Computed values

PBEsol run on Ag₂Al₂S₂TeSe in P1, triclinic (remark: doubtful) finished: static k value = 9.6
PBEsol run on MgGeN₂ in P2₁/c, monoclinic finished: static k value = 8.6
PBEsol run on Na₄In₄AsP₃ in P1, triclinic (remark: doubtful) finished: static k value = 18.4
LDA run on NaBaSrO₆I in F-43m, cubic finished: static k value = 19.4
PBEsol run on SrCl₄ in P-1, triclinic finished: static k value = 9.3
PBEsol run on SnGe₂N₄ in Fd-3m, cubic finished: static k value = 16.8
PBEsol run on Na2LaSbTeS3 in Pm finished: static k value = 34.7
PBEsol run on LiCu2TaS4 in P-42m finished: static k value = 5.6
PBEsol run on LaGaAl₂O₆ in P-1, triclinic finished: static k value = 11.4
PBEsol run on Ga₃Al₃Sb₂PAs₃ in Cm, monoclinic (remark: doubtful) finished: static k value = 14.2
PBEsol run on SrAlGaS₄ in I222, orthorhombic finished: static k value = 9.8
PBEsol run on BeZn₃Te₃S in R3m, rhombohedral finished: static k value = 10.7
PBEsol run on YF₃ in Pm-3m, cubic finished: static k value = 6.3 [lab value: YF3 (Pnma): static permittivity = 8.573 (along a, 295 K, polarized infrared reflectance)]
PBEsol run on BaSe₂ in C2/c, monoclinic (remark: doubtful) finished: static k value = 15.4
PBEsol run on In₂NbVO₈ in I-4, tetragonal finished: static k value = 25.9
r²SCAN run on LaLu7Si8O28 in P1 finished: static k value = 9.9
PBEsol run on Mg₂Ge₂P₃Sb in C2, monoclinic (remark: doubtful) finished: static k value = 14.1
PBEsol run on Li2MgZrS4 in P2/m (remark: doubtful) finished: static k value = 29.3
PBEsol run on Na₂InGaS₄ in I-4, tetragonal finished: static k value = 8.3
PBEsol run on AgInGeO4 in I-4 (remark: doubtful) finished: static k value = 9.6
PBEsol run on GeSnO4 in I41md (remark: doubtful) finished: static k value = 16.4
PBEsol run on Al₂WO₆ in P-31m, trigonal finished: static k value = 22.6
PBEsol run on Li2PbGeCl6 in R3 finished: static k value = 18.0
PBEsol run on Ti4Au4Al3Tl in P-43m (remark: doubtful) finished: static k value = 30.5
PBEsol run on ZnSnO₃ in R32, rhombohedral (remark: doubtful) finished: static k value = 15.5
PBEsol run on SrNiTeO6 in P312 (remark: doubtful) finished: static k value = 10.7
PBEsol run on LiI in P63mc finished: static k value = 5.0 [lab value: LiI (Fm-3m): static permittivity = 16.85]
SG4 run on Li₂SrSe₂ in P-3m1, trigonal finished: static k value = 9.4
PBEsol run on PbCd₂HgSe₄ in I-42m, tetragonal finished: static k value = 13.9
PBEsol run on Ca₃Ag₃AsP₂ in P-6, hexagonal (remark: doubtful) finished: static k value = 27.2
PBEsol run on BeZn3S4 in P-43m finished: static k value = 8.6
PBEsol run on Cs₂SiH₂F₄ in C2/m, monoclinic finished: static k value = 6.8